InRbCs2I4 (P2/m) / DFT (r2SCAN) (remark: doubtful) / hole mass (harmonic mean over directions): 1.525 m_e
Ga3Cu2Y (P6/mmm) / MS2 (remark: doubtful: it includes the strain energy of another functional's geometry) / formation energy: -0.46 eV per atom
Li2KF3 (I4/mmm), keeping the RbLi2F3 lattice / hybrid DFT (HSE06) / theoretical band gap: 8.73 eV
Mg6SO3Se2 (P1), biaxial ε∥ = +1%, (100) plane / r2SCAN+rVV10 / energy relative to the unstrained cell: 1.550 meV/atom / mean in-plane stress, positive in tension: 1.447 GPa
CaLaAuCu (F-43m) / MACE-MPA-0 (machine-learned potential) (remark: without LO-TO splitting) / highest zone-center phonon: 147 cm⁻¹
Mg2SrSi2 (I4/mmm) / SevenNet-l3i5 (machine-learned potential) / shear modulus (Hill average): 21.48 GPa / Young's modulus (Hill average): 56.23 GPa / elastic constant C11: 72.45 GPa / elastic constant C12: 27.84 GPa / elastic constant C13: 39.63 GPa / elastic constant C33: 88.12 GPa
ordered BeSiP0.5Sb1.5 (C2) / PBEsol0+SOC / lowest optical phonon at the zone centre (negative if imaginary): 96.21 cm⁻¹
Mg2ZnO3 (Immm), +1.6% uniaxial strain along [001] / PET-OMat-S (machine-learned potential) / volume: 9.9 Å³ per atom
AlTiC2 (P-6m2) / PET-OMat-S (machine-learned potential) (remark: without LO-TO splitting) / highest zone-center phonon: 656 cm⁻¹
RuSc2Ca (P4/mmm) / DFT (PBEsol) (remark: without LO-TO splitting) / highest zone-center phonon: 282 cm⁻¹
V2TiSiC4 (P3m1) / MACE-MPA-0 (machine-learned potential) (remark: without LO-TO splitting) / highest zone-center phonon: 573 cm⁻¹
MgCuInTe3 (Cm) / DFT (PBEsol) / hole mass (harmonic mean over directions): 0.198 m_e / shear modulus (Hill average): 16.51 GPa / Young's modulus (Hill average): 44.11 GPa / Poisson's ratio (Hill average): 0.336 / longitudinal speed of sound in a polycrystal: 3.566 km/s / transverse speed of sound in a polycrystal: 1.772 km/s
AgNCO (Cmcm), biaxial ε∥ = -1%, (100) plane / DFT (LDA) (remark: doubtful: it relaxed to a cell whose proportions differ from the given one's by over 8%) / volume: 13.3 Å³ per atom
GaRbGeBr6 (P312) / LAK / electron effective mass: 0.78 electron masses
Al2InP3 (I-4m2) / DFT (LDA) / volume: 21.7 Å³ per atom
PdHfGe (P-6m2) / DFT (r2SCAN) / resistivity from phonons at 300 K (in the basal plane): 36.04 μΩ cm / resistivity from phonons at 300 K (along c): 16.05 μΩ cm / electron-phonon coupling constant λ: 0.432 / electrons' mean free path at 300 K: 7.598 nm
C3BrN (P21/m), at 1 GPa / rVV10 / volume: 17.1 Å³ per atom
TiNbNi2Zn2 (P-3m1) / r2SCAN+rVV10 / resistivity times mean free path, ρλ (along c): 8.470 10⁻¹⁶ Ω m²
ScNbO4 (C2/m) / SevenNet-l3i5 (machine-learned potential) / lowest optical phonon at the zone centre (negative if imaginary): 80.09 cm⁻¹
Ge6SSe4Te (P3m1) / PET-OMat-S (machine-learned potential) (remark: without LO-TO splitting) / highest zone-center phonon: 246 cm⁻¹
Cd5S2Te3 (Imm2) / N12 / volume: 30.3 Å³ per atom
ZrHfGe2Sb2 (P4mm), on the lattice of ZrNbGe2Sb2 / DFT (PBEsol) / density of states within about 0.2 eV of the Fermi level: 0.323 states/eV per atom / Drude plasma energy (mean over directions): 4.524 eV / Drude plasma energy (in the basal plane): 5.255 eV / resistivity times mean free path, ρλ (mean over directions): 17.82 10⁻¹⁶ Ω m² / resistivity times mean free path, ρλ (in the basal plane): 13.23 10⁻¹⁶ Ω m²
Al2MgSe4 (I-42m) / GAM / volume: 26.7 Å³ per atom
Cs2NaTaSe4 (I-42m) / PET-OMat-S (machine-learned potential) / volume: 37.0 Å³ per atom
Pd3AuW2 (Pmm2) / DFT (r2SCAN) / density of states within about 0.2 eV of the Fermi level: 0.508 states/eV per atom
ordered CsK0.5Rb0.5Te (P-4m2) / DFT (LDA) / volume: 49.2 Å³ per atom
Ga4ZnP4S (R3m) / vdW-DF-C09 (remark: doubtful: it includes the strain energy of another functional's geometry) / formation energy: -0.47 eV per atom
ordered In0.25Ga0.5Al0.25P (P-42m) / DD-r2SCANH / theoretical band gap: 2.38 eV
ZnTe (zinc telluride) (P63mc), 2 GPa / hybrid DFT (HSE06) / lattice constant a: 4.286 Å / lattice constant c: 21.06 Å / density: 5.740 g/cm³ / mean distance to the nearest neighbour: 2.626 Å / shortest distance from Te to its first shell of neighbours: 2.625 Å / longest distance from Te to its first shell of neighbours: 2.635 Å; vs measured: ZnTe (cubic, F-43m) at ambient pressure: density 5.636 g/cm³ (single crystal, 298 K)
AuCa2O2Cl (R-3m) / DFT (PBEsol) / electron effective mass: 0.54 electron masses
BaMnGe (P4/nmm), -3% biaxial strain in the (100) plane, other dimensions held / r2SCAN+rVV10 / density of states within about 0.2 eV of the Fermi level: 0.587 states/eV per atom / spin polarisation near the Fermi level: -5.43 % / largest spin moment on one atom: 4.062 μB / energy relative to the unstrained cell: 10.10 meV/atom / mean in-plane stress, positive in tension: -1.818 GPa; vs measured: unstrained BaMnGe (P4/nmm): ordered moment 3.7 μB (powder, for Mn, neutron diffraction)
ZnPbS2 (Pmn21), keeping the HgZnS2 lattice / DFT (r2SCAN) / mean distance to the nearest neighbour: 2.380 Å / mean distance from the Pb site to its 4 nearest neighbours: 2.840 Å